Calculated properties

PtTe [R-3m], tin at the platinum position, 7.14% Sn by HSE06+D3(BJ) -> DOS near EF (about ±0.4 eV) 0.361 states/eV per atom
Cu2SiS3 [Cmc21] by HSE06+SOC -> calculated largest gap near EF 2.500 eV, calculated E_gap (HOMO-LUMO) 2.500 eV; vs experiment: Cu2SiS3 (Cc): band gap 2.56 eV (powder)
YbGa2Al2 [I4/mmm] by HSE06 -> calculated band gap 0.00 eV
lautite (CuAsS), lead at the arsenic position, 1 in 16 by PBEsol+D3(BJ) (remark: doubtful: it includes the strain energy of another functional's geometry) -> energy of substitution 0.21 eV